## MoP (space group P-6m2)
DFT-LDA results
E_form: -0.77 eV/atom

## PbGeCl4 (space group Pmn21)
GGA-PBE results
E_form: -1.00 eV/atom

## L12 TiPt3 (space group Pm-3m)
r²SCAN results
density of electronic states g(E) within roughly 0.2 eV on either side of the Fermi level: 0.353 states/eV per atom
average v_F: 2.838 10⁵ m/s

## Ta2O5 (space group Cmmm)
GGA-PBE results
calculated max. energy gap near E_F: 2.151 eV
calculated energy separation between the highest filled and lowest empty states: 2.151 eV
experiment: Ta2O5 (Amm2): band gap = 4.0 eV (powder, diffuse reflectance)

## YScInN3 (space group Imm2), (010)-oriented surface, 7.1 Å film
GGA-PBE results
calculated band gap: 1.20 eV

## Pt3CuAl4 (space group R3), Sn substituting for Al (next to 1 Cu and 6 Pt), 25% Sn
GGA-PBEsol results
density of electronic states g(E) within roughly 0.4 eV on either side of the Fermi level: 0.288 states/eV per atom

## YNbO4 (space group P2/c), (010)-oriented surface, 10.8 Å film
PW91 results
conduction band minimum below the vacuum level: 3.93 eV

## Hf2Al3 (space group Fdd2)
r²SCAN results
density of electronic states g(E) within roughly 0.2 eV on either side of the Fermi level: 0.466 states/eV per atom

## Rb4B4Se9S3 (space group P1)
DFT-LDA results
hole effective mass (harmonic mean over directions): 0.954 m₀
enthalpy of mixing ΔH_mix from the P21/c end members RbBSe3 and RbBS3: 1.371 meV per atom

## Si (space group P-1), neutral lithium interstitial defect, 32-atom cell, from the pure elements
RPBE results
remark: doubtful: it includes the strain energy of another functional's geometry
energy of formation: 0.08 eV

## Al2AsPO8 (space group I-4), neutral oxygen interstitial, 24-atom cell, from the pure elements
GGA-PBEsol results
energy of formation: 1.74 eV

## Sc3AlN4 (space group Pm-3m), neutral Li interstitial, 32-atom cell
GGA-PBE results
displacement d_max of the most displaced host atom: 0.747 Å

## In2Ga3Al2As7 (space group P1), nickel-for-gallium substitution (site 3 of 3), 1 in 6
rSCAN results
remark: doubtful
cell spin magnetic moment: 0.222 μB
largest on-site spin moment: 0.157 μB

## CuPt-ordered Ga2PAs, tellurium-for-arsenic substitution, 1 in 7
PET-OMAD-S (machine-learned potential) results
energy of substitution: 0.30 eV

## KNaLi6Pb2O8 (space group P1), neutral lead vacancy (site 1 of 2), 36-atom cell
r²SCAN results
average outward displacement of the defect's nearest neighbors: 0.189 Å
displacement d_max of the most displaced host atom: 0.289 Å

## SiGe7 (space group Amm2), carbon-for-germanium substitution (site 4 of 5), 1 in 28
GFN1-xTB (tight binding) results
calculated energy separation between the highest filled and lowest empty states: 0.000 eV

## InAlPSb (space group P3m1), Si substituting for P, 1 in 9
GGA-PBE results
remark: doubtful: the average over energy may be far from the value at the Fermi level itself, and can even change the other way
density of electronic states g(E) within roughly 0.4 eV on either side of the Fermi level: 0.114 states/eV per atom

## InAl2N3 (space group Cmc21), tin-for-aluminum substitution (site 2 of 2), 1 in 8
LAK results
calculated max. energy gap near E_F: 1.698 eV
calculated energy separation between the highest filled and lowest empty states: 0.000 eV

## AuCuSn2 (space group P-6m2), (11-20)-oriented surface, 10.8 Å film
GGA-PBE results
average nearest-neighbour interatomic distance: 2.649 Å
z_max − z_min of the slab's atomic positions: 8.685 Å
separation of the closest pair of atoms: 2.463 Å

## AlPN2 (space group C2/m), atomically thin sheet, 2 layers
rev-vdW-DF2 results
average nearest-neighbour interatomic distance: 1.716 Å
height difference Δz between the highest and lowest atoms: 10.15 Å
mean interlayer spacing ⟨d⟩: 6.631 Å

## L12 TiZn3 (space group Pm-3m), (111)-oriented surface, 6.7 Å film
GGA-PBEsol results
surface energy γ: 1.68 J/m^2

## willemite-II Si3N4, selenium-for-nitrogen substitution, 1 in 16
rSCAN results
remark: doubtful
cell spin magnetic moment: 0.481 μB
largest on-site spin moment: 0.023 μB

## TaAsP (space group C2/m), (100) surface, 15.9 Å film
GGA-PBE results
work function: 4.73 eV

## TiAg (space group P4/nmm), (100)-oriented surface, 5.7 Å film
DFT-LDA results
surface energy γ: 1.99 J/m^2